Simulation summary

compound & symmetry & system & functional & remark & result & experiment \\
\hline
Ti$_{4}$Fe$_{3}$Co & Im-3m & - & PBE & - & density of states within about 0.4 eV of the Fermi level 0.583 states/eV per atom; spin polarisation near the Fermi level 25.32 %; largest spin moment on one atom 0.657 μB & - \\
ordered Hf$_{0.5}$Zr$_{0.5}$Mo$_{2}$ & F-43m & - & AM05 & - & density of states within about 0.4 eV of the Fermi level 0.605 states/eV per atom & - \\
YNiAl & P31m & Li$_{\mathrm{Ni}}$ (9-fold site), 1 of 9 replaced & rSCAN & - & density of states within about 0.4 eV of the Fermi level 0.699 states/eV per atom & - \\
YPtGa$_{3}$ & I-4m2 & Pt$_{\mathrm{Ga}}^{×}$ (5-fold site), supercell of 25 atoms & r²SCAN+D3(BJ)-ATM & - & density of states within about 0.4 eV of the Fermi level 0.403 states/eV per atom & - \\
NbMo$_{3}$Se$_{8}$ & Pmm2 & S$_{\mathrm{Se}}$ (site 3 of 4), 1 of 16 replaced & GFN1-xTB (tight binding) & - & density of states within about 0.4 eV of the Fermi level 0.308 states/eV per atom & - \\
ordered SnMoS$_{0.5}$Se$_{3.5}$ & P3m1 & V$_{\mathrm{Se}}^{×}$ (site 2 of 7), supercell of 36 atoms & vdW-DF-C09 & - & density of states within about 0.4 eV of the Fermi level 0.507 states/eV per atom & - \\
NbSi$_{4}$C$_{5}$ & Cm & - & r2SCAN & - & density of states within about 0.4 eV of the Fermi level 0.205 states/eV per atom & - \\
RhCoAl$_{2}$ & P4/mmm & - & r2SCAN & - & density of states within about 0.4 eV of the Fermi level 0.269 states/eV per atom; spin polarisation near the Fermi level 38.55 %; largest spin moment on one atom 0.601 μB & - \\
Cu2FeGeS4 & I-42m & - & PBE & not the ground state & density of states within about 0.4 eV of the Fermi level 0.319 states/eV per atom; spin polarisation near the Fermi level -48.62 %; largest spin moment on one atom 2.993 μB & ordered moment 3.5 μB (for Fe, give or take 0.3, at 4.2 K, by neutron diffraction, on a powder) \\
HfCoNiSi2 & C2/m & Ga substituting for Si (next to 3 Co, 1 Ni and 1 Si), 1 in 12 & r²SCAN+SOC & - & density of states within about 0.4 eV of the Fermi level 0.592 states/eV per atom & - \\
nonacobalt octasulfide & I4/mmm & - & RPBE & - & density of states within about 0.4 eV of the Fermi level 0.455 states/eV per atom & - \\
LaGa2 & P6/mmm & - & PBEsol & - & density of states within about 0.4 eV of the Fermi level 0.578 states/eV per atom & - \\